Calculated properties

Task: estimate the PBEsol+DMFT result for HfTiGaSi2 (Cm).
Answer: largest screened d-shell local moment in the paramagnetic phase 0.152 μ_B, max. d-shell μ_inst 1.638 μ_B and quasi-particle mass in units of the bare band mass 1.101

As measured, NaSr3Be3B3O9F4 (R3m) has a = 10.447, c = 8.309 Å (93 K, diffraction).
Task: estimate the r2SCAN result for NaSr3Be3B3O9F4 (R3m).
Answer: unit cell dimension a 10.51 Å and lattice parameter c 8.373 Å

Task: estimate the PBEsol result for the (100) surface of Ba2Ag3Se2S2 (I4/mmm) (7.1 Å film) (remark: doubtful).
Answer: density of states N(E) averaged over approximately E_F ± 0.2 eV 0.281 states/eV per atom

Task: estimate the HSE06 result for Al2B5N7 (R3m).
Answer: calculated largest energy gap near the Fermi level 4.251 eV and calculated HOMO-LUMO energy gap ΔE_HL 4.251 eV